[DFT (r2SCAN)] U2Pt2Sn (space group P4/mbm), no spin: formation energy = -0.5 eV per atom
[DFT (r2SCAN)] MnOsAs (space group P-62m): formation energy = -0.1 eV per atom
[DFT (r2SCAN)] intermetallic Ca2Ir3Ga (space group R-3m): formation energy = -0.6 eV per atom
[r2SCAN+U+rVV10] Mn7Cl12 (space group R-3m): formation energy = -1.5 eV per atom
[DFT (r2SCAN)] cubic CaZrO3 (space group Pm-3m): formation energy = -3.4 eV per atom [measured: CaZrO3 (Pnma): formation enthalpy -1776 kJ/mol (powder, 298.15 K, hydrofluoric acid solution calorimetry)]
[DFT (r2SCAN)] La2PtSi3 (lanthanum platinum silicide) (space group Fddd): formation energy = -1.1 eV per atom
[HSE06+D3] PdS2 (palladium sulfide) (space group P-1), no spin: formation energy = -0.4 eV per atom [measured: PdS2 (Pbca): formation enthalpy -81 kJ/mol (298 K, thermochemical tables)]
[r2SCAN+rVV10] Bi2Sn2TeCl5 (space group R-3m): formation energy = -0.9 eV per atom
[r2SCAN+rVV10] Cs3W2Br9 (space group R3m): formation energy = -1.2 eV per atom
[DFT (r2SCAN)] RbSc(SO4)2 (space group P-3c1): formation energy = -2.2 eV per atom
[DFT (r2SCAN)] TiBe2C2 (titanium beryllium carbide) (space group I4/mmm): formation energy = -0.1 eV per atom
[r2SCAN+D4] CuIrTe2 (copper iridium telluride) (space group P3m1): formation energy = 0.0 eV per atom
[r2SCAN+rVV10] Pb(AsF6)F2 (space group C2/m): formation energy = -2.3 eV per atom
[rev-vdW-DF2] NdTe2Se (space group Cmcm): formation energy = -1.2 eV per atom
[r2SCAN+U] Rb2KMnF6 (rubidium potassium manganese fluoride) (space group I4/m): formation energy = -3.0 eV per atom
[DFT (r2SCAN)] LiClO3 (space group P1): formation energy = -0.7 eV per atom [measured: LiClO3 (phase not stated): formation enthalpy -88.2 kcal/mol (298 K)]
[r2SCAN+rVV10] TlScZrS6 (thallium scandium zirconium sulfide) (space group C2/m): formation energy = -1.3 eV per atom
[DFT (r2SCAN)] intermetallic Ca2Pt2Zn (space group C2/c): formation energy = -0.9 eV per atom
[r2SCAN+D3] Nb3SI7 (space group P3m1): formation energy = -0.8 eV per atom
[optB86b-vdW] B2H6 (space group C2/m): formation energy = 0.0 eV per atom
[PBE0] CoO(OH) (space group Pmn2_1): formation energy = -1.2 eV per atom
[DFT (r2SCAN)] PbScO(BO3) (space group Pnma), no spin: formation energy = -2.7 eV per atom
[DFT (PBE)] Fe5Pd3B (iron palladium boride) (space group P-62m): formation energy = 0.1 eV per atom
[DFT (r2SCAN)] intermetallic Li3MgHg4 (space group Im-3m): formation energy = -0.3 eV per atom